Computed values

Ti₃AlC₂ MAX phase
functional: r²SCAN
lattice constant a: 3.069 Å
lattice constant c: 18.63 Å
observed: a = 3.075, c = 18.578 Å

trigonal In₂AlAs₂Sb [P3m1]
functional: GGA-PBEsol
lattice constant a: 4.330 Å
lattice constant c: 10.56 Å

cubic perovskite LiBaF₃
functional: GGA-PBE
lattice constant a: 4.030 Å
density: 5.106 g/cm³
mean distance to the nearest neighbour: 2.182 Å
mean distance from Li to its 6 nearest neighbours: 2.015 Å
observed: a = 3.995 Å (perovskite), density = 5.2 g/cm³

sphalerite ZnSe
functional: GGA-PBEsol
lattice constant a: 5.639 Å
observed: a = 5.667 Å (zinc blende, 300 K)

trigonal In₂GaAs₃ [P3m1], substitutional Ge on the Ga site (site 1 of 2), 1 of 6 replaced
functional: GGA-PBE
lattice constant a: 4.278 Å
lattice constant c: 21.02 Å
mean distance from the doped site to its 4 nearest neighbours: 2.594 Å
change in volume per atom: 0.508 %

trigonal Li₆CdTl₅ [P3m1], substitutional Al on the Li site (site 6 of 6), 16.7% Al doping
functional: GGA-PBEsol
lattice constant a: 4.752 Å
lattice constant c: 12.48 Å
mean distance from the doped site to its 8 nearest neighbours: 2.981 Å
change in volume per atom: 0.957 %

trigonal SnSi₃ [P-3m1], substitutional B on the Si site (next to 4 Si), 1 of 24 replaced
functional: GGA-PBEsol
lattice constant a: 3.961 Å
lattice constant c: 13.30 Å
mean distance from the doped site to its 4 nearest neighbours: 2.135 Å
change in volume per atom: -2.860 %

RuCoSi2 [P21]
functional: GGA-PBE
lattice constant a: 4.607 Å
lattice constant b: 4.611 Å
lattice constant c: 4.611 Å
density: 7.329 g/cm³
mean distance to the nearest neighbour: 2.342 Å
β of the conventional cell: 90.32 °

orthorhombic VWN₂ [Pmm2], substitutional Mo on the W site, 1 of 8 replaced
functional: GGA-PBEsol
lattice constant a: 2.742 Å
lattice constant b: 2.800 Å
lattice constant c: 4.824 Å
mean distance from the doped site to its 6 nearest neighbours: 2.146 Å
change in volume per atom: -0.154 %

zincblende InP [F-43m], substitutional Sb on the P site, 1 of 16 replaced
functional: GGA-PBE
lattice constant a: 5.992 Å
mean distance from the doped site to its 4 nearest neighbours: 2.783 Å
change in volume per atom: 1.673 %

rhombohedral ZnCl₂ [R-3m]
functional: rev-vdW-DF2
lattice constant a: 3.560 Å
lattice constant c: 17.35 Å
density: 3.565 g/cm³
mean distance to the nearest neighbour: 2.472 Å
mean spacing of the layers: 5.785 Å
observed: ZnCl2 (phase not stated): density = 2.907 g/cm³ (298 K)

tetragonal Ba₂SrSn₃O₉ [P4/mmm]
functional: GGA-PBEsol
lattice constant a: 4.105 Å
lattice constant c: 12.31 Å

InSe, freestanding sheet
functional: GGA-PBEsol
lattice constant a: 3.985 Å
mean distance to the nearest neighbour: 2.636 Å
height between the outermost atoms: 5.342 Å
mean distance from In to its 4 nearest neighbours: 2.669 Å

monoclinic Ge₂Si [Pm], substitutional B on the Si site (site 2 of 4), 1 of 8 replaced
functional: r²SCAN
lattice constant a: 5.516 Å
lattice constant b: 3.899 Å
lattice constant c: 11.73 Å
mean distance from the doped site to its 4 nearest neighbours: 2.115 Å
change in volume per atom: -3.385 %

SrTiO3 [P4/mmm], F substituting for O (site 2 of 2), under +1.5% of biaxial strain in the (001) plane, 1 in 18
functional: GGA-PBEsol
lattice constant a: 3.954 Å
lattice constant c: 3.886 Å
mean distance from the doped site to its 2 nearest neighbours: 2.083 Å
change in volume per atom: 0.796 %

GeSiN2O [P21], S substituting for N (next to 2 Ge and 1 Si), 25% S
functional: GGA-PBEsol
lattice constant a: 5.460 Å
lattice constant b: 5.060 Å
lattice constant c: 5.856 Å
mean distance from the doped site to its 3 nearest neighbours: 2.310 Å
change in volume per atom: 16.00 %

PdAu [R-3m]
functional: LDA
lattice constant a: 2.802 Å
lattice constant c: 13.59 Å

monoclinic WO3 [P21/c]
functional: GGA-PBE
lattice constant a: 7.739 Å
lattice constant b: 7.552 Å
lattice constant c: 7.858 Å
observed: a = 7.297, b = 7.528, c = 7.68 Å (monoclinic, powder, P21/n setting, XRD Rietveld refinement, on the paper's own axes)

trigonal GaAlNP [P3m1]
functional: GGA-PBE
lattice constant a: 3.491 Å
lattice constant c: 5.858 Å
density: 3.806 g/cm³
mean distance to the nearest neighbour: 2.080 Å
shortest distance between two atoms: 1.999 Å

monoclinic In₄Ga₃AlN₈ [Pm]
functional: GGA-PBE
lattice constant a: 5.875 Å
lattice constant b: 3.376 Å
lattice constant c: 11.05 Å
density: 6.117 g/cm³
mean distance to the nearest neighbour: 2.012 Å
β of the conventional cell: 90.03 °

vacancy-ordered double perovskite Cs2PtCl6 [Fm-3m]
functional: r²SCAN
lattice constant a: 10.34 Å
density: 4.048 g/cm³
mean distance to the nearest neighbour: 2.634 Å
mean distance from Cs to its 12 nearest neighbours: 3.664 Å
observed: a = 10.19 Å (powder), density = 4.197 g/cm³

hexagonal AgCuAl₂O₄ [P-6m2], substitutional H on the O site (next to 3 Al and 1 Cu), 1 of 16 replaced
functional: GGA-PBE
lattice constant a: 2.901 Å
lattice constant c: 12.10 Å
mean distance from the doped site to its 4 nearest neighbours: 2.017 Å
change in volume per atom: 1.838 %

orthorhombic ZrSi₂O₆ [C222]
functional: GGA-PBE
lattice constant a: 5.232 Å
lattice constant b: 9.968 Å
lattice constant c: 6.050 Å
density: 2.561 g/cm³
mean distance to the nearest neighbour: 1.674 Å
mean distance from Si to its 4 nearest neighbours: 1.639 Å

trigonal Cd₂MgS₃ [P3m1]
functional: GGA-PBEsol
lattice constant a: 4.086 Å
lattice constant c: 9.976 Å
density: 3.975 g/cm³
mean distance to the nearest neighbour: 2.485 Å
shortest distance between two atoms: 2.444 Å